Calculated properties

With TM, we obtain for Pd on the Ca site in powellite (calcium molybdate) (1 out of 4) a total magnetic moment per cell of 2 μ_B and a maximum spin magnetic moment on a single atom of 1.352 μ_B.
Calculations on ScCu5 in P6/mmm with DFT (PBEsol) yield an electronic DOS in a window of about ±0.4 eV centered on the Fermi energy of 0.576 states/eV per atom.
With AK13, we obtain for Y substituting for Hf in Hf2Pt2AlSb in Fdd2 (1 in 8) a calculated largest eigenvalue gap in the neighborhood of the Fermi level of 1.187 eV and a calculated HOMO-LUMO energy gap ΔEHL of 0.000 eV.
Calculations on USb₂O₆ in C2/m, #12 with rVV10 yield a lattice parameter a of 13.58 Å, a lattice parameter b of 4.031 Å and a c-axis lattice parameter of 5.210 Å. Experimentally, USb2O6 (C2/m) has a = 13.49, b = 4.003, c = 5.142 Å (crystal structure determination, on the paper's own axes).